Simulation summary

TaZrC$_2$ in P$\bar{3}$m1 by r²SCAN+rVV10 -> density of states within about 0.4 eV of the Fermi level 0.237 states/eV per atom
Zr4CuPdAs6 in I-42m by BEEF-vdW -> density of states within about 0.4 eV of the Fermi level 0.437 states/eV per atom
CuZr$_4$In in P4/mmm by DFT-PBEsol -> density of states within about 0.4 eV of the Fermi level 0.847 states/eV per atom, highest zone-centre vibration of the computed cell 208.3 cm⁻¹
SnGaCuZr in P$\bar{1}$ by MS-PBEl -> density of states within about 0.4 eV of the Fermi level 0.353 states/eV per atom
L12 Pd$_3$Cr, uniaxial strain ∥ [001]: -1.5% by DFT-PBEsol -> density of states within about 0.4 eV of the Fermi level 1.150 states/eV per atom, highest zone-centre vibration of the computed cell 261.6 cm⁻¹, largest spin moment on one atom 3.010 μB, energy relative to the unstrained cell 1.238 meV/atom, uniaxial stress, positive in tension -1.897 GPa
BiSc$_6$SbPS$_3$ in C2 by MGGAC -> density of states within about 0.4 eV of the Fermi level 0.407 states/eV per atom
MgBaGe in P4/nmm by r²SCAN+SOC -> density of states within about 0.4 eV of the Fermi level 0.115 states/eV per atom
Ti$_4$RuBe$_3$ in Im$\bar{3}$m by DFT (LDA) -> density of states within about 0.4 eV of the Fermi level 0.521 states/eV per atom
NbIr3 in Pm-3m by LDA (VWN) -> density of states within about 0.4 eV of the Fermi level 0.438 states/eV per atom
Pt$_3$STe$_5$ in R3 by r²SCAN+D3(BJ) -> density of states within about 0.4 eV of the Fermi level 0.345 states/eV per atom, highest zone-centre vibration of the computed cell 253.8 cm⁻¹
CrVZr$_2$ in R$\bar{3}$m, keeping the Zr$_2$VMo lattice by DFT-PBEsol -> density of states within about 0.4 eV of the Fermi level 1.405 states/eV per atom, spin polarisation near the Fermi level -30.44 %, highest zone-centre vibration of the computed cell 198.3 cm⁻¹, largest spin moment on one atom 2.051 μB
AlTiB$_4$ in P6/mmm, (1,1) superlattice by DFT (LDA) -> density of states within about 0.4 eV of the Fermi level 0.233 states/eV per atom
Pt$_{10}$RhIr in I4/mmm, external pressure of 1.5 GPa by DFT-r2SCAN -> density of states within about 0.4 eV of the Fermi level 1.417 states/eV per atom
In$_5$Mg$_3$Au$_4$ in P$\bar{4}$3m by DFT-r2SCAN -> density of states within about 0.4 eV of the Fermi level 0.356 states/eV per atom
MnPdLaGe$_2$ in F222 by DFT (LDA) -> density of states within about 0.4 eV of the Fermi level 0.719 states/eV per atom, spin polarisation near the Fermi level -6.52 %, largest spin moment on one atom 3.094 μB
Al$_2$AgCuO$_4$ in I$\bar{4}$ by DFT-PBEsol -> density of states within about 0.4 eV of the Fermi level 0.489 states/eV per atom, highest zone-centre vibration of the computed cell 784.6 cm⁻¹
SnC$_3$Si$_6$ in Cm by DFT-HSE06 -> density of states within about 0.4 eV of the Fermi level 0.044 states/eV per atom
CuO in I4$_1$/a by DFT-PBEsol -> density of states within about 0.4 eV of the Fermi level 0.471 states/eV per atom
Ni$_3$Co in C2/m by DFT-HSE06 (remark: doubtful: the cell isn't fully relaxed) -> density of states within about 0.4 eV of the Fermi level 0.336 states/eV per atom, spin polarisation near the Fermi level -38.81 %, largest spin moment on one atom 2.215 μB [measured: Ni3Co (alloy, Fm-3m): ordered moment = 1.9 μB (for Co, neutron diffuse scattering)]
Cu$_4$MgP$_2$ in P4$_2$/mnm by DFT-HSE06 -> density of states within about 0.4 eV of the Fermi level 0.086 states/eV per atom
Ni$_2$Co$_4$ScLaC$_2$ in I4/mmm by DFT-HSE06 -> density of states within about 0.4 eV of the Fermi level 0.253 states/eV per atom, highest zone-centre vibration of the computed cell 704.0 cm⁻¹
Al$_3$Zn$_3$Cu$_3$NiCo$_2$ in Cmm2 by r²SCAN+rVV10 -> density of states within about 0.4 eV of the Fermi level 0.300 states/eV per atom, spin polarisation near the Fermi level -1.39 %, largest spin moment on one atom 1.126 μB, energy of mixing from NiCuZnAl and CoCuZnAl in the P4mm structure -7.387 meV/atom
B2 RuSc by MS0 -> density of states within about 0.4 eV of the Fermi level 0.851 states/eV per atom
AuPtCa$_2$P$_2$ in Amm2 by DFT-PBEsol -> density of states within about 0.4 eV of the Fermi level 0.297 states/eV per atom, highest zone-centre vibration of the computed cell 370.6 cm⁻¹
ZnW$_2$O$_4$ in Fd$\bar{3}$m, (111) in-plane biaxial strain of -0.75% by vdW-DF3-opt2 -> density of states within about 0.4 eV of the Fermi level 0.400 states/eV per atom
AsP in P-3m1 by optB88-vdW -> density of states within about 0.4 eV of the Fermi level 0.130 states/eV per atom
ZrCo3Al2 in P4/mmm by DFT-HSE06 -> density of states within about 0.4 eV of the Fermi level 0.358 states/eV per atom
TiZr$_4$HfN$_6$ in P4mm by optB88-vdW -> density of states within about 0.4 eV of the Fermi level 0.359 states/eV per atom
Si$_3$Sb$_4$ in Fd$\bar{3}$m by DFT-r2SCAN -> density of states within about 0.4 eV of the Fermi level 0.577 states/eV per atom
SrZn5 in P6/mmm by optB88-vdW -> density of states within about 0.4 eV of the Fermi level 0.399 states/eV per atom
Pb5Se7 in C2/m by SOGGA11 -> density of states within about 0.4 eV of the Fermi level 0.413 states/eV per atom
Pd$_2$NiTi$_3$Ge$_3$ in Amm2 by r²SCAN+rVV10 -> density of states within about 0.4 eV of the Fermi level 0.590 states/eV per atom, energy of mixing from TiPdGe and TiNiGe in the P-62m structure 2.662 meV/atom